CdZn<sub>3</sub>O<sub>4</sub> (Cm), +1.2% biaxial strain in the (001) plane by PBEsol → theoretical smallest direct gap 0.283 eV; vs expt.: CdZn3O4 (alloy, P63mc): band gap 2.46 eV (film, near-band-edge luminescence)
Al<sub>4</sub>SbAs<sub>3</sub> (P-43m), +2.25% biaxial strain in the (001) plane, other dimensions held by PBE0 → theoretical smallest direct gap 2.024 eV
Hf<sub>5</sub>S<sub>8</sub>Se<sub>2</sub> (P-3m1) by PBE0@PBE → theoretical smallest direct gap 2.934 eV
Cd7S5Se2 (R3m) by PBEsol → theoretical smallest direct gap 0.544 eV
Ru<sub>2</sub>GeSi (P2<sub>1</sub>), +1.5% uniaxial strain along [100] by GW (G0W0 from PBEsol) (remark: doubtful: the step to a band edge, which was taken from another method's bands, may not hold here) → theoretical smallest direct gap 0.339 eV; vs expt.: unstrained RuSi0.5Ge0.5 (alloy, P213): band gap 0.2 eV (electrical transport)
ScCu<sub>2</sub>GaO<sub>4</sub> (P-3m1), +0.8% uniaxial strain along [0001] by r2SCAN → theoretical smallest direct gap 2.023 eV
Ru<sub>4</sub>GeSi<sub>3</sub> (R3), +1.2% uniaxial strain along [0001] by PBE → theoretical smallest direct gap 0.260 eV
beta-GaS (P63/mmc) by GW (G0W0 from PBE) → theoretical smallest direct gap 2.664 eV; vs expt.: smallest direct gap 2.79 eV (powder, diffuse reflectance)